compound  space group  case  theory  remark  result  experimental value
PbHgSSe  R3m  at 1 GPa  PBEsol  -  length of lattice vector a 4.096 Å; lattice constant c 19.65 Å; calculated density 9.051 g cm⁻³; ⟨dNN⟩ 2.823 Å; distance from selenium to the closest atom in its first coordination shell 2.842 Å; longest Se–neighbour distance in the first coordination sphere 2.994 Å  -
GeGaInSe₄  I-4m2  -  PBEsol  -  calculated density 5.955 g cm⁻³; ⟨dNN⟩ 2.602 Å; length of lattice vector a 5.480 Å; lattice constant c 10.64 Å; mean distance between the gallium site and the 6 closest atoms 2.675 Å  -
HfZr₂CN₂  P3m1  -2% biaxial strain parallel to (11-20)  PBE  -  mean atomic volume 12.0 Å^3/atom  -
Mg3Zn3SSe5  Cm  -  HSE06@PBE  -  calculated VBM–CBM gap 2.71 eV  -
Li3Ag  Fm-3m  -  LDA  -  length of lattice vector a 6.233 Å; calculated density 3.530 g cm⁻³; ⟨dNN⟩ 2.699 Å  a = 6.515 Å (X-ray powder diffraction)
Bi₂RuAlO₆  P4/mmm  -  MACE-MPA-0 (machine-learned potential)  -  mean atomic volume 11.8 Å^3/atom  -
WReSe₄  P2₁/m  -  MS2  -  calculated VBM–CBM gap 0.00 eV  -
WHf3Si4  Pmm2  -  PBE  -  calculated density 10.05 g cm⁻³; ⟨dNN⟩ 2.682 Å; length of lattice vector a 3.160 Å; lattice parameter b 8.370 Å; lattice constant c 5.196 Å; mean distance between the hafnium site and the 12 closest atoms 2.935 Å  -
GdLaCu₄Sn₄  P4mm  -  PBE+U  -  E_form -0.41 eV atom⁻¹  -
TiSn₃S₄Te₄  C2/m  -  optB88-vdW  -  mean atomic volume 28.9 Å^3/atom  -
W₂MoS₄Se₂  P3m1  -1% uniaxial deformation along [0001]  PBE+D3(BJ)  -  mean transverse strain ε_trans 0.060 %  -
Hf₅CrIn₂  I4/mcm  -  PBE  -  mean atomic volume 21.4 Å^3/atom  -
Fe₂GeS₄  Fd-3m  +1.6% (001) biaxial strain, out-of-plane dimension fixed  PBEsol  doubtful  total energy per atom referenced to zero strain 5.561 meV atom⁻¹  -
InGaS₂  R3m  -1% biaxial strain parallel to (0001)  PBE+D3(BJ)  -  calculated VBM–CBM gap 1.16 eV  -
GaS  -  freestanding sheet, +2.4% equibiaxial in-plane strain  PBE  without LO-TO splitting  highest Γ-point phonon frequency 332 cm-1  -
MoReS4  -  sheet, +2% biaxial strain in its plane  LDA  -  density of states N(E) averaged over approximately EF ± 0.2 eV 0.544 states/eV per atom; total energy per atom referenced to zero strain 8.263 meV atom⁻¹; mean normal membrane stress (tension positive) 2.055 N/m  -
zinc blende SiSn  -  under 2 GPa pressure  HSEsol  -  calculated VBM–CBM gap 1.02 eV  -
TaNbO₅  P2/m  +1.2% biaxial strain parallel to (001)  optB88-vdW  doubtful  hole effective mass mh* harmonically averaged over directions 4.726 m0  -
CsCl-type CsAu  Pm-3m  -  RPBE  -  mean atomic volume 49.2 Å^3/atom  volume 38.60 Å³/atom (293 K, diffraction)
Ge2ScSbTe5  Cm  -  rSCAN  doubtful: it includes the strain energy of another functional's geometry  E_form -0.40 eV atom⁻¹  -
PbSnSSe  Amm2  -  HSE06@PBE  doubtful: the step to a band edge, which was taken from another method's bands, may not hold here  calculated VBM–CBM gap 1.13 eV  -
hexagonal diamond Si  P6₃/mmc  +4.5% biaxial strain parallel to (0001)  LDA  doubtful: the gap is so narrow that the bands may be crossed or inverted  calculated Eg^dir 0.126 eV  unstrained Si (Fd-3m): smallest direct gap 3.5 eV (single crystal, approximate)
Zn₃CTe  Pmmm  -  rSCAN  doubtful: it includes the strain energy of another functional's geometry  E_form 0.32 eV atom⁻¹  -
rock salt SnSb  -  -1% uniaxial deformation along [001]  r²SCAN  -  density of states N(E) averaged over approximately EF ± 0.2 eV 0.384 states/eV per atom; mean magnitude of the group velocity on the Fermi surface 14.49 10⁵ m/s; total energy per atom referenced to zero strain 1.133 meV atom⁻¹; uniaxial normal stress (compression negative) -1.337 GPa  -